We ran PBEsol on Nb3Tc4ZnSi (I4mm, tetragonal) and found that its E_form is -0.30 eV/atom. When Pd3Pb2Sb (P63/mmc, hexagonal) is calculated with r2SCAN, the magnetic moment per atom is 0.00 μ_B/atom. We ran HSE06+D3 on Cd4ZnTe5 (R3m, rhombohedral) and found that its theoretical minimum direct energy gap is 1.68 eV, its mass density is 5.94 g/cm^3 and its decomposition energy ΔE_d (compound minus competing phases) is 13 meV per atom. When Cd4ZnTe5 (alloy, F-43m) is measured, the band gap is 1.57 eV (300 K, optical transmission cut-on). When the V2Ru4ZnSn (113) surface (P4/mmm, tetragonal) is calculated with r2SCAN, the surface formation energy is 2.46 J m-2. We ran r2SCAN on the KLa2Sc2Ru2As2O5 (101) surface (I4/mmm, tetragonal) and found that its work function φ is 2.39 eV. When the Ti2VC3 (010) surface (Immm, orthorhombic) is calculated with r2SCAN, the work function φ is 4.11 eV. When TaNbO4 (C2/m, monoclinic) is calculated with HSE06, the theoretical band gap E_g is 0.83 eV. When ZrNb3In2C2 (P3m1, trigonal) is calculated with r2SCAN, the mass density is 7.91 g/cm^3, the decomposition energy ΔE_d (compound minus competing phases) is 13 meV per atom, the cohesive energy of the solid is 6.23 eV/atom and the density of states at the Fermi level is 0.33 per eV per atom.